Simulation summary

- Pb1 Si2 Sn1 Ti4 [#10]: PBEsol frequency of the lowest Γ-point optical mode (negative values denote imaginary frequencies) 54.04 cm^-1
- NiAs-type CrS [#194], in the unit cell of NbS: HSE12s theoretical bandgap energy 0.00 eV
- Co4 Cu3 Ni1 [#166], at a pressure of 5 GPa: r2SCAN theoretical bandgap energy 0.00 eV
- Br3 In1 K1 [#148], in the unit cell of KInCl3: DD-PBE0 theoretical bandgap energy 1.79 eV
- Cr1 P1 Ru1 [#62], (001) in-plane biaxial strain of +1.6%: r2SCAN maximum distance from Cr to its first-shell neighbors 3.314 angstrom, strain component in the direction normal to (001) -0.956 %
- SrMoPO2 [P4/mmm]: PET-OMAD-S (machine-learned potential) stiffness matrix element C44 44.51 GPa, Voigt-Reuss-Hill Poisson ratio ν_VRH 0.284, longitudinal sound speed in the polycrystalline material 6.816 km/s, shear sound speed (polycrystalline) 3.744 km/s, Debye temperature (elastic) 500.0 K
- In1 Pt2 U1 [#139], (001) in-plane biaxial strain of +3%: r2SCAN theoretical bandgap energy 0.00 eV
- Ca1 F6 Tc1 [#225]: PBEsol (remark: doubtful: the average over energy may be far from the value at the Fermi level itself, and can even change the other way) density of electronic states g(E) within roughly 0.2 eV on either side of the Fermi level 1.877 states/eV per atom
- ordered WSe1.25Te0.75 [#156]: r2SCAN+D3(BJ) cell parameter a 3.384 angstrom, c 26.96 angstrom, calculated density 9.396 g/cc, mean distance to the closest neighbouring atom 2.583 angstrom, min. W–1NN distance 2.540 angstrom, maximum distance from W to its first-shell neighbors 2.705 angstrom
- In4PSb3 [R3m], -2.25% uniaxial strain along [0001], other dimensions held: PBEsol density of electronic states g(E) within roughly 0.2 eV on either side of the Fermi level 0.055 states/eV per atom, strain energy Es 4.617 meV atom⁻¹, axial stress under uniaxial loading (tensile positive) -2.038 GPa
- Sn1 Zr2 [#62]: PET-MAD-S 1.6 (machine-learned potential) incompressibility 105 GPa
- Be2 S3 Te2 Zn3 [#160]: MACE-MPA-0 (machine-learned potential) (remark: without LO-TO splitting) ω_max(Γ) 526 cm^-1
- Se5 Sn2 Te1 V1 [#156]: LDA net magnetic moment μ 0.13 μB/atom
- Al1 Cu3 O6 Sc1 [#160]: PBEsol density of electronic states g(E) within roughly 0.4 eV on either side of the Fermi level 0.633 states/eV per atom, spin polarization ratio near the Fermi energy -43.20 %, largest on-site spin moment 0.572 μ_B
- C18H8N4O2 [#12], at a pressure of 2 GPa: SG4 theoretical smallest valence-to-conduction band gap at the same k-point 1.278 eV
- K2Al3 [I4/mmm]: PET-OMat-S (machine-learned potential) formation energy 0.03 eV atom⁻¹
- LuIn2BiTe4 [P2/m]: N12 incompressibility 31 GPa
- Ag5 Au2 [#139]: r2SCAN theoretical bandgap energy 0.00 eV
- B19 Mg0.5Cd0.5: r2SCAN cell volume per atom 20.8 Å³ per atom; vs measured: volume = 21.31 Å³/atom (diffraction)
- ScPb [Pnma]: HSE06 theoretical bandgap energy 0.00 eV
- As6 Ga4 In3 Sb1 [#160], (0001) in-plane biaxial strain of +1%: PET-OMAD-S (machine-learned potential) strain energy Es 1.727 meV atom⁻¹, average in-plane stress (tensile positive) 1.092 GPa
- C10H10Cl4N2Zn [#14]: LDA (remark: doubtful: it includes the strain energy of another functional's geometry) formation energy -0.35 eV atom⁻¹
- Ti7Cr6 [R-3m]: r2SCAN cell parameter a 4.794 angstrom, c 27.79 angstrom, calculated density 5.826 g/cc, mean distance to the closest neighbouring atom 2.518 angstrom
- TaSnTeS2Se [Cm]: r2SCAN density of electronic states g(E) within roughly 0.4 eV on either side of the Fermi level 0.316 states/eV per atom